crystal, symmetry, case, experimental value, method, result
Ta2FeSi2, Immm, -, -, r²SCAN, cell volume per atom 14 Å3/atom
Ba4HfTi3O12, R3m, -, -, r2SCANh, calculated bandgap energy 3.5 eV
SrHgO2, R-3m, -, -, r2SCAN+rVV10, theoretical density 6.69 g cm⁻³; energy above the lowest-energy combination of other phases -131 meV/atom; E_coh 3.97 eV atom⁻¹
Th3Se2S4, P3m1, -, -, r2SCAN+rVV10, theoretical density 5.87 g cm⁻³; energy above the lowest-energy combination of other phases 229 meV/atom; E_coh 6.13 eV atom⁻¹
Cs2O, Pa-3, -, Cs2O (R-3m): volume 33.10 Å³/atom (diffraction), GGA-PBE, cell volume per atom 33 Å3/atom
Ba2FeOsO6, P63mc, -, -, r²SCAN, formation energy -2.2 eV atom⁻¹
SnTaO2F3, P-1, -, -, r2SCAN+rVV10, calculated direct band gap 3.79 eV
AgYP2Se6, P-31c, ISPIN = 1, -, r²SCAN, theoretical density 4.52 g cm⁻³; E_coh 3.57 eV atom⁻¹
YNiSi2, Immm, -, -, r²SCAN, theoretical density 5.23 g cm⁻³; energy above the lowest-energy combination of other phases 91 meV/atom; E_coh 5.31 eV atom⁻¹; density of states at the Fermi level 0.36 per eV per atom
CuMg2AlSe4, I-42m, -, -, HSE, cell volume per atom 24 Å3/atom
PbSn3O8, Pmn21, "gap: HSE06, wavelength: 450, thickness: 500", -, "r2SCAN+rVV10 with independent particles and HSE06's gap, at long wavelengths", static refractive index in the independent-particle approximation 2.07; IPA birefringence Δn(0) in the static limit 0.077
K4Li2HgS4, I4/mmm, -, -, r2SCAN+rVV10, net magnetic moment μ 0.0 μB/atom